| compound | symmetry | case | functional | remark | result | measured |
|---|---|---|---|---|---|---|
| RuIrSi4 | R-3m | (11-20) surface, 7.7 Å film | PET-OMat-S (machine-learned potential) | - | surface energy γ 1.3 J/m² | - |
| quartz (silicon dioxide) | P3221 | (0001) facet, 9.1 Å thick layer | r2SCAN+D3(BJ) | doubtful: it includes the strain energy of another functional's geometry | surface energy γ 2.7 J/m² | SiO2 (quartz, P3121): mean surface energy 0.78 J/m² (powder) |
| BaPbLaPO6 | F-43m | - | revPBE | doubtful | orientationally averaged effective hole mass (harmonic average) 1.986 m₀ | - |
| SrPbTi2O6 | I-42m | - | r2SCAN | doubtful | m_e* 0.67 m₀ | - |
| InGaAl4N6 | Cm | - | PBEsol | doubtful | orientationally averaged effective hole mass (harmonic average) 0.830 m₀ | - |
| PdAg3 | - | (100) thin film, around 10 Å in thickness | PBE | - | work function Φ 4.5 eV | - |
| Cu2ZnHfS4 | I-4 | neutral Cu antisite on the Hf site, 32-site supercell, all Δμ = 0 relative to the elemental phases | PBEsol | - | formation energy E_f 3.9 eV | - |
| gallium(II) selenide | P-6m2 | free-standing 2D crystal, number of layers: 1 | HSE06@PBE | - | calculated bandgap energy 2.8 eV | GaSe (monolayer, P-6m2): band gap 3.5 eV (monolayer, film, scanning tunnelling spectroscopy) |
| HfSSe | R3m | sheet, 2 layers | SevenNet-l3i5+D3(BJ) (machine-learned potential) | - | energy of cleavage 0.4 J/m² | - |
| MoPt2Si3 | Pmc21 | Zn substituting for Pt (5-fold site), 1 in 8 | PBE | - | density of states within about 0.4 eV of the Fermi energy 0.263 states/eV per atom | - |
| WMo4C5 | Amm2 | - | PBE | - | density of states within about 0.2 eV of the Fermi energy 0.199 states/eV per atom | - |
| Rb2Tl2BrCl5 | I4mm | - | PBEsol+D3(BJ) | doubtful | orientationally averaged effective hole mass (harmonic average) 0.542 m₀ | - |
| BaSrZrTiO6 | F-43m | - | PBEsol | - | atomic volume 13 A^3/atom | - |
| Al4Sb3Bi | P-4m2 | - | PBE | - | calculated bandgap energy 0.8 eV | - |
| NiBNBi | P4/nmm | free-standing 2D crystal, number of layers: 1 | PBE+D3(BJ) | - | calculated bandgap energy 0.0 eV | - |
| indium(III) arsenide | - | (110) thin film, around 9 Å in thickness | HSE06@PBE | - | valence band maximum below the vacuum level 5.2 eV | - |